Calculated properties

At the PET-MAD-S 1.6 (machine-learned potential) level, a neutral N vacancy (VN) in HfN (P63/mmc, no. 194) ((0001) biaxial strain ε = +1%, 36-atom cell, Hf-rich limit) shows a formation energy E_f of -0.25 eV.
At the GGA-PBE level, an isolated sheet of ZrSeTe (P3m1, no. 156) (thickness of 3 layers) (remark: doubtful) shows a vacuum work function of 4.94 eV.
At the GGA-PBE level, the (110) face of PdHf2 (I4/mmm, no. 139) (11.5 Å thick) shows a vacuum work function of 3.87 eV.
According to LDA, S at the Se position (SSe) in 1T-TiSe2 (1 in every 18 substituted) has a mean density of states in a window of roughly ±0.4 eV centred on EF of 0.361 states/eV per atom.
According to GGA-PBE, the (11-20) face of wurtzite GaP (5.8 Å thick) has an electron affinity (EA) of 4.52 eV. Experimentally, GaP (F-43m) has an electron affinity of 3.7 eV.
According to PET-OMat-S+D3(BJ) (machine-learned potential), Cd3Hg2Zn2Te7 (R3m) has a second-order elastic constant C44 of 12.20 GPa.
According to GGA-PBE, the (001) surface of rutile WO2 (P42/mnm) (6.8 Å film) has a mean NN distance of 1.942 Å, a film thickness (nucleus to nucleus) of 5.231 Å and a closest atom–atom distance of 1.910 Å.
According to HSE06@PBE, an isolated sheet of α-GeSe (1L) has a theoretical electronic band gap of 1.62 eV. Measurements on GeSe (Pnma) find a band gap of 1.26 eV (nanostructure, 4 layers, diffuse reflectance).
According to MACE-MPA-0 (machine-learned potential), Sr at the La position (SrLa) in AlScYLaO6 (R3, no. 146) (1 in every 4 substituted) has a ΔE_sub of 2.56 eV.
According to GGA-PBEsol, the (11-20) face of TiBi2MgO6 (R-3, no. 148) (5.6 Å thick) has a mean NN distance of 1.962 Å, a film thickness (nucleus to nucleus) of 5.530 Å and a closest atom–atom distance of 1.726 Å.
At the r²SCAN level, the (001) face of ZnSnSi2O6 (C2/c, no. 15) (10.2 Å thick) shows a surface energy γ of 0.64 J/m^2.
According to SCAN, a neutral Ga vacancy in GaAl2P3 (C222) (24-atom cell, from the pure elements) (remark: doubtful: it includes the strain energy of another functional's geometry) has a formation energy E_f of 4.73 eV.